MgTe2Zn [P-4m2] | GW (G0W0 from PBE) | calculated electronic band gap 2.62 eV
Sn2Cd3Se4Te [I4mm] | LDA | formation energy -0.40 eV atom⁻¹
Ga2Al5As7 [C2], C2 order with 48% unlike pairs | PBE (remark: doubtful) | CBM effective mass 0.33 m_0
CoNi3Si4 [Pm] | r2SCAN+rVV10 | electronic DOS in a window of about ±0.2 eV centered on the Fermi energy 0.272 states/eV per atom
OPb6 [P-31c], -3% equibiaxial strain in (0001), other strain components zero | PBE | electronic DOS in a window of about ±0.4 eV centered on the Fermi energy 0.445 states/eV per atom | mean biaxial stress (tension positive) -3.080 GPa
AgPt2Zn [Pmmm], ε_biax = +1% in the (100) plane | optB88-vdW | cell volume per atom 15.9 Å3/atom
In2AlSb3 [I-4m2] | PBEsol | C33 66.12 GPa | C44 29.80 GPa | Poisson's ratio νH in the Hill approximation 0.285 | empirically estimated Vickers hardness 3.498 GPa | longitudinal sound velocity vl (polycrystalline) 3.831 km s⁻¹ | transverse sound velocity vt of the polycrystalline aggregate 2.099 km s⁻¹
O3Ru2 [R-3c] | PBEsol | formation energy -0.83 eV atom⁻¹
6H-CdI2 [P-3m1], ε_biax = +3% in the (0001) plane | PBE+D3(BJ) | a-axis length 4.368 Å | unit cell dimension c 20.03 Å | ρ 5.513 g/cm3 | mean nearest-neighbour (NN) spacing 3.027 Å | shortest center-to-vertex distance in the Cd coordination polyhedron 3.026 Å | longest Cd–X distance (X = first-shell neighbor) 3.027 Å [observed: unstrained CdI2 (P-3m1 polytype with c = 20.52 A): a = 4.24, c = 20.52 Å; unstrained CdI2 (α): density = 5.67 g/cm³]
hexagonal O3W [P6/mmm] | MACE-MPA-0 (machine-learned potential) | isotropic shear modulus μ (Hill approximation) 97.62 GPa | Young's modulus (Voigt–Reuss–Hill average) 244.2 GPa | C11 333.1 GPa | C12 91.57 GPa | C13 26.59 GPa | C33 524.4 GPa
La4LuSc3Si4 [C2/m], +1% uniaxial deformation along [001] | WC | electronic DOS in a window of about ±0.4 eV centered on the Fermi energy 1.098 states/eV per atom
AlAs2B [P-4m2] | PBE+D3(BJ) | bulk modulus 91 GPa
Au3Cu4InSn4 [P4mm], ε_biax = -0.8% in the (001) plane | PBE | cell volume per atom 19.4 Å3/atom
AlF5Ni [C2/m] | r2SCAN | largest local magnetic moment (spin contribution) 1.800 μ_B
Bi3Se4 [R-3m], -0.8% uniaxial deformation along [11-20] | GFN1-xTB (tight binding) | E_strain -1.362 meV atom⁻¹ | uniaxial normal stress (compression negative) 1.190 GPa
h-NSc [P63/mmc], under uniaxial strain of -3% in the [0001] direction, other dimensions fixed | PET-MAD-S 1.6 (machine-learned potential) | E_strain 15.50 meV atom⁻¹ | uniaxial normal stress (compression negative) -13.19 GPa
CuH2InO2 [P-4m2], at 6 GPa | BLYP (remark: doubtful) | electronic DOS in a window of about ±0.2 eV centered on the Fermi energy 0.109 states/eV per atom
CSi3 [P3m1], +1.2% uniaxial strain along [0001] | PBE | electronic DOS in a window of about ±0.2 eV centered on the Fermi energy 0.223 states/eV per atom | mean Fermi velocity ⟨vF⟩ 5.183 10⁵ m/s | uniaxial normal stress (compression negative) 3.001 GPa
cubic perovskite CaHfO3 [Pm-3m] | LDA | CBM effective mass 0.49 m_0
4H-CSi, ε_biax = -3% in the (0001) plane | PBEsol | E_strain 37.27 meV atom⁻¹ | mean biaxial stress (tension positive) -20.25 GPa
AsIn2P [P-4m2], +4.5% uniaxial deformation along [001] | PBEsol (remark: without LO-TO splitting) | maximum zone-center phonon frequency (no LO-TO splitting) 288 cm-1
BaO6SrTi2 [P4/mmm] | PBE | CBM effective mass 0.60 m_0
Al4S3Se [Pm] | r2SCAN | lowest optical-branch frequency at the BZ center (negative for an imaginary mode) 73.57 cm-1
AlNbO4 [Cmmm], ε_biax = +1% in the (001) plane | HSE06@PBE | calculated electronic band gap 3.35 eV
FeMnNiPt [Pmm2] | MACE-MPA-0 (machine-learned potential) | isotropic shear modulus μ (Hill approximation) 78.10 GPa | Young's modulus (Voigt–Reuss–Hill average) 203.7 GPa
Au2InPd [P4/mmm] | PBEsol | formation energy -0.29 eV atom⁻¹
LaRh3 [R-3m] | PBEsol | a-axis length 5.274 Å | unit cell dimension c 26.31 Å | ρ 10.55 g/cm3 | mean nearest-neighbour (NN) spacing 2.726 Å | shortest center-to-vertex distance in the Rh coordination polyhedron 2.607 Å | longest Rh–X distance (X = first-shell neighbor) 2.716 Å [observed: a = 5.326, c = 26.46 Å (diffraction)]
AlLi2PTe [P4/mmm] | PET-OMat-S (machine-learned potential) | C44 19.08 GPa | Poisson's ratio νH in the Hill approximation 0.278 | longitudinal sound velocity vl (polycrystalline) 4.603 km s⁻¹ | transverse sound velocity vt of the polycrystalline aggregate 2.554 km s⁻¹ | elastic Debye temperature θD 313.6 K
NbMoS2Se2 [P-6m2], +3% biaxial strain in the (0001) plane | PBE+D3(BJ) | cell volume per atom 20.0 Å3/atom
O6Pb2SnTi [Pmm2] | r2SCAN (remark: doubtful: it includes the strain energy of another functional's geometry) | formation energy -2.13 eV atom⁻¹
BAl2N3 [P3m1], at 12 GPa | r2SCAN | calculated electronic band gap 3.61 eV
C2Ge2Si3Sn [Amm2], at 6 GPa | PET-OMAD-S (machine-learned potential) | cell volume per atom 15.5 Å3/atom